DFT results

When KNaCrO4 in No. 147 is calculated with r²SCAN, the formation energy from the elements is -2.1 eV/atom. In experiments on ThTe (CsCl type, Pm-3m), the density is 10.61 g/cm³ (X-ray density). When ThTe in No. 187 is calculated with r²SCAN, the crystal density is 9.35 g/cc, the cohesive energy per atom is 5.34 eV/atom and the density of states at the Fermi energy is 0.31 per eV per atom. When Be2MnO3 in No. 44 is calculated with r²SCAN, the crystal density is 3.97 g/cc, the E_compound − E_competing phases is 84 meV/atom and the cohesive energy per atom is 5.76 eV/atom. When Heusler Pd2TiAl in No. 225 is calculated with r²SCAN, the crystal density is 7.98 g/cc, the E_compound − E_competing phases is -28 meV/atom and the density of states at the Fermi energy is 0.83 per eV per atom. When CsSbS2 (P21/c) is measured, the volume is 32.64 Å³/atom (diffraction). We ran GGA-PBE on CsSbS2 in C2/c and found that its volume is 39 Å^3/atom. When AgScTe2 in P3m1 is calculated with r²SCAN+rVV10, the magnetic moment is 0.0 μB per atom. We ran a learned potential, Reuss's bound at 300 K, on a structure that the potential relaxed and DFT didn't on Ca4FeO5 in No. 166 and found that its MLIP-predicted bulk modulus (Reuss average) at room temperature is 120.8 GPa. We ran r²SCAN on Ho3Ag2F11 in No. 6 and found that its formation energy from the elements is -3.6 eV/atom.